Simulation summary

TiZrSnS6, free-standing 2D crystal / LDA / hole mass (harmonic mean over directions): 0.225 m_e
SnSiSe4 (space group C2) / PBE (remark: doubtful) / hole mass (harmonic mean over directions): 1.241 m_e
trigonal AlGaN2 (space group P3m1), +2% biaxial strain in the (0001) plane, other dimensions held / PBE / hole mass (harmonic mean over directions): 0.699 m_e / energy relative to the unstrained cell: 12.22 meV/atom / mean in-plane stress, positive in tension: 8.537 GPa
orthorhombic Zr3HfO8 (space group C222), +1.5% biaxial strain in the (100) plane / LDA (remark: doubtful) / hole mass (harmonic mean over directions): 1.240 m_e
2H-tungsten diselenide / LDA / hole mass (harmonic mean over directions): 0.673 m_e; vs observed: WSe2 (1H monolayer, P63/mmc): hole mass = 0.4 m_e (monolayer, doped, scanning SET compressibility)
NaLiAsPN4 (space group I-4) / PBEsol (remark: doubtful) / hole mass (harmonic mean over directions): 1.361 m_e
rhombohedral MnVSr3O8 (space group R3m) / LDA+U / hole mass (harmonic mean over directions): 3.182 m_e / largest spin moment on one atom: 1.884 μB
monoclinic Al6PAs5 (space group Pm) / r2SCAN / hole mass (harmonic mean over directions): 0.282 m_e
NaCu7O4 (space group C2/m), +1.5% shear strain between [010] and [001] / PBE (remark: doubtful) / hole mass (harmonic mean over directions): 1.126 m_e
CsTlPtCl3Br3 (space group R3m) / r2SCAN (remark: doubtful) / hole mass (harmonic mean over directions): 1.548 m_e
ZnSiO3 (space group Ibam), +1% uniaxial strain along [010] / GLLB-SC / hole mass (harmonic mean over directions): 1.787 m_e
tetragonal Pb2SSe (space group P4/nmm), +0.75% biaxial strain in the (001) plane / r2SCAN / hole mass (harmonic mean over directions): 0.154 m_e / energy relative to the unstrained cell: 1.357 meV/atom / mean in-plane stress, positive in tension: 1.055 GPa